MoZnN2 [P63/mmc], -0.75% biaxial strain in the (10-10) plane by AM05 → average volume per atom 9.5 A^3/atom
Ti2Pd3 [C2/m] by PET-OMat-S (machine-learned potential) → maximum phonon frequency at Γ (simulation cell) 235.2 1/cm
β-GaCo, +3% biaxial strain in the (111) plane, other dimensions held by r2SCAN (remark: without LO-TO splitting) → highest phonon wavenumber at q = 0 (without LO–TO splitting) 238 1/cm
YLuAgO2 [I4mm] by PBEsol → density of electronic states g(E) within roughly 0.2 eV on either side of the Fermi level 0.193 states/eV per atom, isotropic shear modulus μ (Hill approximation) 37.96 GPa, polycrystalline Young's modulus (Hill) 99.49 GPa, elastic constant C11 156.9 GPa, elastic constant C12 79.45 GPa, elastic constant C13 49.20 GPa
Ba4AsCl5 [Immm] by HSE06 → E_form -2.41 eV/atom
Pb2CdSnTe4 [R-3m] by B3LYP → calculated smallest direct gap 1.426 eV
AlCuBaSi2 [I-4m2] by MACE-MPA-0 (machine-learned potential) → E_form -0.29 eV/atom
Zn2NaRbP2 [P-3m1] by r2SCAN+rVV10 → E_form -0.54 eV/atom
PtIrFeV [Pmmm] by vdW-DF2 (remark: doubtful; without LO-TO splitting) → highest phonon wavenumber at q = 0 (without LO–TO splitting) 188 1/cm
Nb4Si3GeSe4 [I-42m] by LDA → average volume per atom 17.8 A^3/atom
B2 PdMn [Pm-3m], +5.4% shear strain between [110] and [001] by r2SCAN (remark: not the ground state) → lowest q = 0 optical phonon frequency ν_opt (minus sign if imaginary) 182.7 1/cm
Y2La3Mg [P4/mmm], +1.5% uniaxial strain along [110] by MACE-MPA-0 (machine-learned potential) → E(ε) − E(0) 0.714 meV atom⁻¹, stress along the uniaxial loading direction (positive for tension) 0.452 GPa
Heusler Fe2MnSi, +3.6% shear strain between [110] and [001] by HSE06 (remark: doubtful: the cells may be in different spin or electronic states, so their differences needn't come from the stated change) → lowest q = 0 optical phonon frequency ν_opt (minus sign if imaginary) 176.7 1/cm
SrRb2Se2O8 [R-3m] by WC → E_form -1.42 eV/atom
PdCr3N [Pm-3m] by LDA → calculated bandgap 0.00 eV
LiCaRuGa3 [R3m], -0.75% biaxial strain in the (0001) plane by HISS+SOC → average volume per atom 17.2 A^3/atom
Ti2PtAu [Cmmm] by HSE06 → calculated bandgap 0.00 eV
Ga4InP2As3 [R3m], +2.4% biaxial strain in the (0001) plane by r2SCANh → calculated bandgap 1.20 eV
half-Heusler TiCoAs [F-43m], at 8 GPa by r2SCAN (remark: without LO-TO splitting) → highest phonon wavenumber at q = 0 (without LO–TO splitting) 314 1/cm
HgZn3S2Se2 [R3m] by optB86b-vdW → calculated smallest direct gap 0.628 eV
inverse Heusler GaFeMn2 [F-43m] by revTPSS → net spin moment 1.73 Bohr magnetons per atom [observed: GaFeMn2 (tetragonal Heusler (D0_22-type), I4/mmm): saturation moment per atom = 0.1775 μB (5 K, magnetometry)]
RhIrTi4 [P4/mmm] by HSE06 → E_form -0.81 eV/atom
KNa2SbS2Se2 [Fmm2] by PET-OMAD-S+D3(BJ) (machine-learned potential) → E_form -0.86 eV/atom
Sn2HfS6 [R-3], at 1.5 GPa by DD-r2SCANH → calculated bandgap 1.58 eV
GaSeCl [P21/m] by r2SCAN+D3(BJ) → lowest q = 0 optical phonon frequency ν_opt (minus sign if imaginary) 59.48 1/cm
IrAgK2H6 [P-3m1] by MACE-MPA-0 (machine-learned potential) → elastic constant C11 27.57 GPa, elastic constant C12 14.10 GPa, elastic constant C13 0.53 GPa, elastic constant C33 137.8 GPa, elastic constant C44 -4.47 GPa
TiCu2 [P6/mmm] by PBEsol → ⟨ρλ⟩ (orientational average) 8.511 10⁻¹⁶ Ω m², in-plane ρλ product 10.45 10⁻¹⁶ Ω m², ρλ along the c-axis 6.208 10⁻¹⁶ Ω m², Hill-averaged Poisson ratio 0.314, v_L (polycrystal) 5.633 km s⁻¹, v_t (polycrystal) 2.931 km s⁻¹
CdCu2SiS4 [I-42m] by LDA → E_form -0.63 eV/atom
CuSn2O2Cl2 [C2/m] by rVV10 → density of electronic states g(E) within roughly 0.2 eV on either side of the Fermi level 0.313 states/eV per atom, spin polarisation in the vicinity of the Fermi level -51.55 %, maximum local spin moment 0.499 μB
Tl3NaBr4 [Cmmm] by r2SCAN → E_form -1.25 eV/atom
YScIrNi [F-43m] by r2SCAN → average volume per atom 17.9 A^3/atom
CoNi2Ru2 [Immm] by PBEsol+DMFT → calculated bandgap 0.00 eV